{"formula": "In2O3(1 0 0) surface", "sg": "C2/m", "case": "film 19.3 angstroms in thickness", "xc": "r²SCAN+D3(BJ)", "electron affinity (EA) [eV]": 5.43, "experiment": "In2O3 (Ia-3): electron affinity 4.45 eV"}
{"formula": "Pb3SSe2", "sg": "Immm", "case": "(001) surface, 12.8 Å film", "xc": "PET-OMat-S (machine-learned potential)", "surface energy [J/m2]": 0.26}
{"formula": "Al3In(0001) surface", "sg": "P6_3/mmc", "case": "film 10.3 angstroms in thickness", "xc": "DFT-PBE", "remark": "doubtful", "DOS within ~0.2 eV of E_F [states/eV per atom]": 0.553}
{"formula": "Pt2Si3", "sg": "P63/mmc", "case": "neutral Si-on-Pt antisite, 30-atom cell, Pt-rich", "xc": "DFT-PBE", "ΔE_f [eV]": 2.87}
{"formula": "Pt4Te7S", "sg": "P3", "case": "Br-on-Te substitution (BrTe) (site 2 of 3), on 1 of 21 sublattice sites", "xc": "r²SCAN+D3(BJ)", "substitutional energy [eV]": 0.65}
{"formula": "In3P2As", "sg": "I4/mmm", "case": "Pb-on-In substitution (PbIn) (next to 4 As and 2 P), Pb doping level: 6.67%", "xc": "LAK", "DOS within ~0.4 eV of E_F [states/eV per atom]": 0.434}
{"formula": "wurtzite MgTe", "sg": "P63mc", "case": "(11-20) surface, 16.0 Å film", "xc": "DFT-r2SCAN", "electron affinity (EA) [eV]": 2.91}
{"formula": "ZnTi2", "case": "film with its surfaces parallel to the (001) planes, thickness t ≈ 11 Å", "xc": "DFT-PBEsol", "work function φ [eV]": 4.11}
{"formula": "YHg", "sg": "Pm-3m", "case": "neutral Y vacancy, 32-atom cell, Y-rich", "xc": "SevenNet-0 (machine-learned potential)", "ΔE_f [eV]": 1.38}
{"formula": "Mg2ZnO3", "sg": "P21/m", "case": "neutral O vacancy (next to 3 Mg and 3 Zn), 24-atom cell", "xc": "PBE0@PBE", "computed max. energy gap near E_F [eV]": 4.006, "computed E_gap (HOMO-LUMO) [eV]": 4.006}
{"formula": "TiSiO4(0 1 0) surface", "sg": "Cmmm", "case": "film 12.7 angstroms in thickness", "xc": "DFT-PBE", "ionisation energy [eV]": 7.63}
{"formula": "Pt3In5Ga", "sg": "I-4m2", "case": "(100) surface, 4.5 Å film", "xc": "AM05", "DOS within ~0.2 eV of E_F [states/eV per atom]": 0.653}
{"formula": "NbHfC2(1 1 0) surface", "sg": "P4/mmm", "case": "film 9.1 angstroms in thickness", "xc": "MACE-MPA-0 (machine-learned potential)", "surface energy [J/m2]": 1.83}
{"formula": "Sn2S3Se", "case": "neutral Se-on-S antisite (SeS) (site 1 of 3) in a sheet, relative to the pure elements, supercell of 36 atoms", "xc": "DFT-r2SCAN", "ΔE_f [eV]": 0.15}
{"formula": "Ni2Fe3", "sg": "Immm", "xc": "DFT-PBE", "magnetic moment per atom [μ_B/atom]": 1.82, "experiment": "Fe0.6Ni0.4 (alloy, Fm-3m): saturation moment per atom 1.78 μB (magnetisation)"}
{"formula": "NiH", "case": "film with its surfaces parallel to the (001) planes, thickness ~7 Å, Li replacing the outermost Ni atoms", "xc": "DFT-PBE", "geometric thickness (center to center of the outermost atoms) [Å]": 5.574, "nearest-neighbor distance between a substituted site and the rest of the film [Å]": 1.867}
{"formula": "AlGaNAs", "sg": "R3m", "xc": "DFT-PBE", "DOS within ~0.4 eV of E_F [states/eV per atom]": 0.154}
{"formula": "GaInSSe", "sg": "R3m", "case": "Pb-on-In substitution (PbIn), on 1 of 7 sublattice sites", "xc": "PBEsol+D3(BJ)", "remark": "doubtful: it includes the strain energy of another functional's geometry", "substitutional energy [eV]": 1.60}
{"formula": "Ag5PS4", "sg": "Cmc21", "xc": "DFT-r2SCAN", "crystal density [g/cm3]": 5.686, "mean nearest-neighbor separation [Å]": 2.362, "a [Å]": 7.552, "lattice parameter b [Å]": 11.97, "lattice parameter c [Å]": 9.025, "average bond length from P to its 3 closest atoms [Å]": 2.148}
{"formula": "RuIr", "sg": "P4/mmm", "case": "(110) surface, 9.5 Å film", "xc": "DFT-PBE", "work function φ [eV]": 5.31}
{"formula": "cubic TiH2", "xc": "DFT-PBE", "a [Å]": 4.423, "experiment": "a = 4.46 Å (face-centered cubic, hydrogen-rich phase, composition presumed TiH2)"}
{"formula": "Janus SnSSe", "case": "freestanding sheet, 2 monolayers", "xc": "DFT (LDA)", "remark": "doubtful", "ionisation energy [eV]": 6.09}
{"formula": "NiCoSi2(0 0 1) surface", "sg": "P2_1", "case": "film 13.3 angstroms in thickness", "xc": "PW91", "work function φ [eV]": 4.63}
{"formula": "TlLi3Se3", "sg": "Pm-3m", "xc": "revPBE", "bulk elastic modulus [GPa]": 32}